DFT-PBE run on Ti3Nb3Al2C4 (space group P-3m1) finished: density of electronic states g(E) within roughly 0.4 eV on either side of the Fermi level = 0.323 states/eV per atom
WC run on lanthanum monoxide (space group Fm-3m) finished: density of electronic states g(E) within roughly 0.2 eV on either side of the Fermi level = 0.495 states/eV per atom, average vF = 7.098 10⁵ m/s
DFT-r2SCAN run on Zn₄SnSiO₈ (space group I-4), -1.5% (110) biaxial strain finished: lowest ω_opt(Γ) (< 0 if imaginary) = 76.40 cm^-1
HSE06@PBE run on GaAl₃PSbAs₂ (space group Amm2) finished: calculated minimum direct band gap = 1.345 eV
DFT (LDA) run on Zn5S3Se2 (space group Cm) finished: reciprocal of the direction-averaged inverse hole effective mass = 0.318 mₑ
DFT-PBEsol run on B₆N₅P (space group R3), (0001) in-plane biaxial strain of -3.6%, no out-of-plane cell relaxation (remark: without LO-TO splitting) finished: maximum zone-center phonon frequency (no LO-TO splitting) = 1175 cm^-1
r2SCAN+rVV10 run on Hf3ZrO8 (space group Pmm2), +3% biaxial strain in the (010) plane finished: atomic volume = 11.4 Å3/atom
DFT-PBEsol run on iron arsenic sulfide (space group P2₁/c), [100], [010] shear strain component = +2.25% (remark: doubtful) finished: reciprocal of the direction-averaged inverse hole effective mass = 1.513 mₑ
AM05 run on Pb₂GaNbO₆ (space group Amm2) finished: atomic volume = 12.8 Å3/atom
WC run on BiRuV₂O₆ (space group R3) (remark: not the ground state; doubtful: it includes the strain energy of another functional's geometry) finished: formation energy per atom = -1.58 eV atom⁻¹
PBE+D3(BJ) run on vanadium(II) chloride (space group C2/m), (001) in-plane biaxial strain of -3%, no out-of-plane cell relaxation (remark: doubtful) finished: reciprocal of the direction-averaged inverse hole effective mass = 6.258 mₑ
WC run on Pt₂GeNi (space group Pmn2₁), in the Pt₂GeSi lattice finished: calculated bandgap = 0.00 eV
HSE06@PBE run on Al₂AsSb (space group P3m1), +2% (0001) biaxial strain finished: calculated minimum direct band gap = 0.752 eV
DFT-PBEsol run on orthorhombic tridymite (silica) (space group C222₁) (remark: without LO-TO splitting) finished: maximum zone-center phonon frequency (no LO-TO splitting) = 1239 cm^-1; vs experimental value: SiO2 (P42/mnm): highest zone-centre phonon = 966.2 cm⁻¹ (Raman)
DFT-PBE run on Sc₄GaN₅ (space group I4/mmm) finished: elastic constant C33 = 352.7 GPa, elastic constant C44 = 156.0 GPa, VRH Poisson's ratio = 0.207, aggregate compressional wave velocity VP = 9.030 km/s, vt (polycrystal) = 5.487 km/s, θD^el = 806.6 K
r2SCAN+rVV10 run on LiCdAuSn (space group F-43m) finished: density of electronic states g(E) within roughly 0.2 eV on either side of the Fermi level = 0.225 states/eV per atom, average vF = 10.90 10⁵ m/s
PET-OMat-S (machine-learned potential) run on Nb₃W₃C₅ (space group Cm) (remark: without LO-TO splitting) finished: maximum zone-center phonon frequency (no LO-TO splitting) = 707 cm^-1
PET-OMAD-S (machine-learned potential) run on Mo₆GaSb (space group Pm-3) finished: G_Hill = 124.3 GPa, Hill Young's modulus EH = 316.2 GPa, elastic constant C11 = 449.2 GPa, elastic constant C12 = 121.9 GPa, elastic constant C44 = 103.3 GPa, VRH Poisson's ratio = 0.272
Buckingham (force field) run on anatase (titanium dioxide), +3% (001) biaxial strain finished: atomic volume = 11.7 Å3/atom; vs experimental value: unstrained TiO2 (I41/amd): volume = 11.36 Å³/atom (diffraction)
DFT-PBEsol run on ScInGa₂O₆ (space group P-3m1) finished: elastic constant C13 = 138.9 GPa, elastic constant C33 = 278.3 GPa, elastic constant C44 = 99.04 GPa, VRH Poisson's ratio = 0.315, aggregate compressional wave velocity VP = 7.157 km/s, vt (polycrystal) = 3.723 km/s
DFT-PBEsol run on Sc₃InAl₂N₆ (space group P3m1) finished: ε(0) = 39.9
HSEsol run on Al₄TeSe₂S (space group P3m1), [1-100], [0001] shear strain component = +1.5% finished: calculated minimum direct band gap = 2.022 eV
DFT-r2SCAN run on YGaAl₂O₆ (space group R32), R3 ordered phase, 75% dissimilar pairs (remark: doubtful: it includes the strain energy of another functional's geometry) finished: energy relative to the R3 ordering with 100% unlike pairs = 17.33 meV per atom
SevenNet-0 (machine-learned potential) run on wurtzite AlP (space group P63mc) finished: atomic volume = 20.8 Å3/atom
vdW-DF-cx run on Sn3Ge5 (space group Pm), at 0.5 GPa finished: atomic volume = 27.9 Å3/atom
SevenNet-l3i5 (machine-learned potential) run on NbWC (space group P3m1) finished: elastic constant C44 = 88.40 GPa, VRH Poisson's ratio = 0.347, aggregate compressional wave velocity VP = 5.128 km/s, vt (polycrystal) = 2.484 km/s, θD^el = 347.7 K
DFT-PBEsol run on Hf₃TiO₈ (space group Immm), +1.5% (001) biaxial strain finished: atomic volume = 12.1 Å3/atom
SCAN run on NbMo3 (space group Cmmm), -2% uniaxial strain along [010] finished: density of electronic states g(E) within roughly 0.2 eV on either side of the Fermi level = 0.480 states/eV per atom, average vF = 7.443 10⁵ m/s
DFT-PBE run on KSrVO4 (space group Pnma) (remark: doubtful) finished: conduction-band effective mass = 5.93 mₑ
PW91 run on Ti₃W₃Al₂C₄ (space group P-3m1) finished: atomic volume = 12.4 Å3/atom
DFT-PBE run on In2PN (space group P-4m2) finished: atomic volume = 20.8 Å3/atom
PW91 run on CdZnSe₂ (space group P3m1) finished: calculated minimum direct band gap = 0.732 eV; vs experimental value: CdZnSe2 (alloy, F-43m): band gap = 2.1 eV (experimental value quoted from Adachi's 2009 compilation)